Computed values

formula & space group & system & experiment & method & remark & result \\
\hline
rock-salt indium monoselenide & - & - & - & DFT (PBEsol) & - & cell volume per atom 24.4 A^3/atom \\
Sn3SO6 & - & sheet & - & PBE0@PBE & - & ionization potential 6.58 eV \\
GaAlO3 & R3c, No. 161 & - & GaAlO3 (alloy, R-3c): band gap = 6.45 eV (film, XPS energy-loss onset) & DFT (PBE) & - & calculated band gap Eg 3.62 eV \\
Fe3Ge & Pm-3m & - & Fe3Ge (P63/mmc): volume = 12.21 Å³/atom (diffraction) & DFT (PBE) & - & cell volume per atom 12.0 A^3/atom \\
K2AgGaF6 & Fm-3m, No. 225 & - & - & DFT (PBEsol) & - & cell volume per atom 15.6 A^3/atom \\
Sb2Te3 & Pnma & - & - & PBE+D3(BJ) & doubtful: the k-points may have missed a band edge, or a crossing of bands & effective mass of electrons 0.20 m_0 \\
PtPdIr2Si4 & Pm & - & - & PET-OMat-S (machine-learned potential) & - & lowest Γ-point phonon frequency excluding acoustic modes (imaginary reported as negative) 65.32 1/cm \\
ZnO (zinc oxide) & F-43m, No. 216 & +2% biaxial strain in the (111) plane & - & Tersoff (force field) & - & lowest Γ-point phonon frequency excluding acoustic modes (imaginary reported as negative) 633.4 1/cm \\